{"formula": "NbW2MoS8", "sg": "Pmm2", "xc": "GFN1-xTB (tight binding)", "volume [Å³ per atom]": 17}
{"formula": "AgAlO2", "sg": "R3m", "xc": "vdW-DF2", "volume [Å³ per atom]": 14, "measured": "AgAlO2 (P63/mmc): volume = 11.09 Å³/atom (diffraction)"}
{"formula": "trigonal In4NAs3", "sg": "P3m1", "case": "+2% [0001] uniaxial strain", "xc": "DFT-r2SCAN", "volume [Å³ per atom]": 25}
{"formula": "monoclinic TiHgCu2SeTe3", "sg": "Cm", "xc": "N12", "volume [Å³ per atom]": 27}
{"formula": "orthorhombic ordered In0.25Al0.75P0.25As0.75", "sg": "Pmm2", "case": "-0.8% [001] uniaxial strain", "xc": "DFT-PBEsol", "volume [Å³ per atom]": 23}
{"formula": "hexagonal ordered InSb0.5As0.5", "sg": "P-6m2", "case": "pressurized to 2 GPa", "xc": "PET-MAD-S 1.6 (machine-learned potential)", "volume [Å³ per atom]": 25}
{"formula": "tetragonal SnRh2U2", "sg": "P4/mbm", "case": "+4.5% biaxial strain parallel to (001)", "xc": "DFT-PBEsol", "volume [Å³ per atom]": 20}
{"formula": "trigonal Sc3TeS2", "sg": "P-3m1", "xc": "r2SCAN+D3(BJ)", "volume [Å³ per atom]": 22}
{"formula": "K2CdGe", "sg": "Cmcm", "xc": "DFT-r2SCAN", "volume [Å³ per atom]": 34}
{"formula": "tetragonal In2PdMg5", "sg": "I4/mmm", "xc": "DFT-PBEsol", "volume [Å³ per atom]": 20}
{"formula": "double perovskite TaAlSr2O6", "sg": "Fm-3m", "case": "+0.5% biaxial strain parallel to (110)", "xc": "DFT-r2SCAN", "volume [Å³ per atom]": 12}
{"formula": "C40 TiSi2", "sg": "P6222", "case": "+1% biaxial strain parallel to (10-10)", "xc": "DFT-HSE06", "volume [Å³ per atom]": 14, "measured": "unstrained TiSi2 (Fddd): volume = 14.14 Å³/atom (diffraction)"}
{"formula": "tetragonal Al5Cu3NiRh", "sg": "P4mm", "case": "+2% biaxial strain parallel to (100)", "xc": "HSEsol", "volume [Å³ per atom]": 13}
{"formula": "In6S7", "sg": "P21/m", "case": "+1.6% uniaxial strain along [010]", "xc": "DFT-PBEsol", "volume [Å³ per atom]": 23, "measured": "unstrained In6S7 (P21/m): volume = 22.86 Å³/atom (diffraction)"}
{"formula": "V3Mn4Ge", "sg": "R-3m", "xc": "DFT-PBEsol", "volume [Å³ per atom]": 11}
{"formula": "tetragonal Au2CuAg2", "sg": "I4mm", "xc": "DFT-PBEsol", "volume [Å³ per atom]": 16}
{"formula": "trigonal ordered TiS1.5Te0.5", "sg": "P3m1", "case": "pressurized to 4 GPa", "xc": "optB88-vdW", "volume [Å³ per atom]": 20}
{"formula": "MoP", "sg": "P63/mmc", "case": "+1% biaxial strain in the (0001) plane", "xc": "DFT-r2SCAN", "volume [Å³ per atom]": 15, "measured": "unstrained MoP (P-6m2): volume = 14.35 Å³/atom (diffraction)"}
{"formula": "orthorhombic CrFCl2", "sg": "Immm", "xc": "r2SCAN+rVV10", "volume [Å³ per atom]": 19}
{"formula": "rhombohedral BiSr2SbO6", "sg": "R-3", "xc": "PET-MAD-S 1.6 (machine-learned potential)", "volume [Å³ per atom]": 15}
{"formula": "trigonal W2MoSe3Te3", "sg": "P3m1", "xc": "rev-vdW-DF2", "volume [Å³ per atom]": 23}
{"formula": "trigonal Al4SnFe7", "sg": "P-3m1", "xc": "MACE-MPA-0 (machine-learned potential)", "volume [Å³ per atom]": 13}
{"formula": "monoclinic GeCu2O4", "sg": "C2/c", "case": "-1% biaxial strain parallel to (110)", "xc": "DFT-HSE06", "volume [Å³ per atom]": 11}
{"formula": "rhombohedral LiIBr2", "sg": "R-3m", "xc": "PET-OMat-S (machine-learned potential)", "volume [Å³ per atom]": 33}
{"formula": "HgTl4P4Te", "sg": "R3m", "xc": "DFT (LDA)", "volume [Å³ per atom]": 28}
{"formula": "In3Al2P2Sb3", "sg": "R3m", "case": "+1.2% uniaxial strain along [1-100]", "xc": "DFT-PBEsol", "volume [Å³ per atom]": 29}
{"formula": "CsCl-type CoSi", "case": "magnetic moments reversed on every other (001) plane", "xc": "DFT-PBEsol", "volume [Å³ per atom]": 10}
{"formula": "rock-salt PuSb", "xc": "DFT-r2SCAN", "volume [Å³ per atom]": 31, "measured": "volume = 30.15 Å³/atom (diffraction)"}
{"formula": "cubic Co", "sg": "P4132", "case": "-1.5% biaxial strain parallel to (110)", "xc": "EAM (force field)", "volume [Å³ per atom]": 11, "measured": "unstrained Co (Fm-3m): volume = 11.13 Å³/atom (291 K, diffraction)"}
{"formula": "HfTi3Si4", "sg": "Pmmm", "xc": "PET-MAD-S 1.6 (machine-learned potential)", "volume [Å³ per atom]": 15}
{"formula": "HgZnO2", "sg": "R-3m", "case": "-1.6% biaxial strain in the (10-10) plane", "xc": "DFT-HSE06", "remark": "doubtful: a label or description may not fit the structure that was computed", "volume [Å³ per atom]": 13}
{"formula": "In2TeSe", "sg": "P3m1", "xc": "r2SCAN+D3(BJ)", "volume [Å³ per atom]": 33}